crystal  symmetry  system  experimental value  theory  remark  highest-frequency Γ mode without LO–TO splitting [cm⁻¹]
rocksalt CaS  Fm-3m, #225  -  highest zone-centre phonon = 229 cm⁻¹ (single crystal, infrared reflection)  GGA-PBEsol  without LO-TO splitting  231
Ru3Pt  P-6m2  -  -  DFT-LDA  without LO-TO splitting  294
half-Heusler GeNiTi  F-43m, #216  -  -  GGA-PBEsol  without LO-TO splitting  289
half-Heusler LuPdSb  -  -  -  GGA-PBEsol  without LO-TO splitting  161
SeZn  -  -  highest zone-centre phonon = 205 cm⁻¹ (zinc blende, powder, 300 K, Raman scattering)  GGA-PBE  without LO-TO splitting  196
NaS2Y  R-3m, #166  0.5 GPa  NaS2Y (R-3m) at ambient pressure: highest zone-centre phonon = 279 cm⁻¹ (powder, Raman)  PET-OMAD-S (machine-learned potential)  without LO-TO splitting  286
CrB-type BNb  -  under uniaxial strain of +1% in the [010] direction  -  GGA-PBE  without LO-TO splitting  601
Al2As3In  P3m1, #156  -  -  GGA-PBEsol  without LO-TO splitting  363
TiMo  Pm-3m  -  -  r²SCAN  without LO-TO splitting  242
AlB2-type B2Sc  -  -  -  PET-MAD-S 1.6 (machine-learned potential)  without LO-TO splitting  705
Al2BP3  P3m1, #156  -  -  GGA-PBEsol  without LO-TO splitting  704
CNbTa  P3m1, #156  -  -  PET-OMAD-S (machine-learned potential)  without LO-TO splitting  647
NaZnP  F-43m  -  -  PET-OMat-S (machine-learned potential)  without LO-TO splitting  279
zincblende SZn  -  +2.4% equibiaxial strain in (001)  unstrained SZn (F-43m): highest zone-centre phonon = 278 cm⁻¹ (at 16 K, by Raman scattering)  GGA-PBE  without LO-TO splitting  256
Cd2HgSSe2  I-4m2, #119  -  -  GGA-PBEsol  without LO-TO splitting  252
BrKO3  R3m, #160  4.5 GPa  -  GGA-PBEsol  without LO-TO splitting  763
NaInSe2  I4/mcm  -  -  PET-OMAD-S (machine-learned potential)  without LO-TO splitting  235
InN3ScY  P3m1, #156  -  -  PET-MAD-S 1.6 (machine-learned potential)  without LO-TO splitting  612
B3 AlP  -  -1.5% equibiaxial strain in (001)  unstrained AlP (zincblende, F-43m): zone-centre TO phonon = 54.62 meV (300 K)  GGA-PBEsol  without LO-TO splitting  447
AlCOW  P3m1, #156  -  -  GGA-PBEsol  without LO-TO splitting  856
Pt2Si3  P-3m1  -  -  GGA-PBE  without LO-TO splitting  315
otavite (CCdO3)  R-3c, #167  under uniaxial strain of -0.75% in the [0001] direction  unstrained CCdO3 (R-3c): highest zone-centre phonon = 1393 cm⁻¹ (powder, Raman at ambient conditions)  GGA-PBEsol  without LO-TO splitting  1390
MoNbRuTi  F-43m, #216  -  -  SevenNet-0 (machine-learned potential)  without LO-TO splitting  148
C2TaTi  P4/mmm, #123  -  -  PET-OMAD-S (machine-learned potential)  without LO-TO splitting  654